First-principles data

When InBiF₄ (C2/c) is calculated with r2SCAN, the density is 5.678 g/cm³, the mean distance to the nearest neighbour is 2.286 Å, the lattice constant a is 13.82 Å, the lattice constant b is 5.699 Å, the lattice constant c is 6.248 Å and the β of the conventional cell is 108.1 °.
When HfZrS3Te (P3m1) is calculated with rVV10, the lowest optical phonon at the zone centre (negative if imaginary) is 19.63 cm⁻¹.
We ran r2SCAN+D3(BJ)-ATM on A15 SnNb₃ (under uniaxial strain of -0.8% in the [001] direction) and found that its volume is 18.4 Å³/atom. As measured, unstrained SnNb3 (Pm-3n) has a volume of 18.42 Å³/atom (diffraction).
When CdAl4P4Se (R3m) is calculated with LDA (remark: doubtful: it includes the strain energy of another functional's geometry), the energy of formation is -0.56 eV/atom.
We ran r2SCAN on Zn₃CuTe₄ (P-43m) ((110)-plane biaxial strain: -1%) and found that its volume is 27.2 Å³/atom.
When CoFe₂Pt₆Zr₃ (C2/m) is calculated with PBEsol (remark: without LO-TO splitting), the top optical phonon is 230 cm-1.
When Ga5PAsSb3 (R3m) (+0.5% uniaxial strain along [11-20]) is calculated with PBEsol (remark: without LO-TO splitting), the top optical phonon is 338 cm-1.
We ran PET-MAD-S 1.6 (machine-learned potential) on ordered Ga₀.₅Al₀.₅N (P4/nmm) (+3% [110]/[001] shear strain) and found that its energy relative to the unstrained cell is 6.371 meV/atom and its shear stress is 7.705 GPa.
When Li₃NaCl₂I₂ (C2) is calculated with r2SCAN+D3(BJ) (remark: doubtful), the hole mass (harmonic mean over directions) is 4.842 m_e.
When Sn₂Ca₆O (Fm-3m) is calculated with HSE06, the lattice constant a is 9.862 Å, the density is 3.420 g/cm³ and the mean distance to the nearest neighbour is 2.648 Å.
We ran PBEsol on Rh₂HgO₄ (Fd-3m) and found that its lowest optical phonon at the zone centre (negative if imaginary) is 73.92 cm⁻¹, its mean lattice thermal conductivity at 300 K is 7.926 W/(m K) and its mean lattice thermal conductivity at 300 K with a single isotope of each element is 7.937 W/(m K).
When HfBaLi₂O₄ (I-42m) is calculated with PBEsol, the mean electron mass is 0.55 m_e.
We ran PBEsol on Zn₂BeHgS₄ (R3m) and found that its bulk modulus is 75 GPa.
We ran PBEsol on SnAuPdAg₃ (P1) and found that its transverse speed of sound in a polycrystal is 1.483 km/s and its elastic Debye temperature is 194.3 K.
When RbKGeAs₂ (Ima2) is calculated with r2SCAN, the mean electron mass is 1.08 m_e.
When SnZnCu₂Se₃Te (Cm) ((001)-plane biaxial strain: +1.2%) is calculated with PBEsol, the theoretical band gap is 0.00 eV.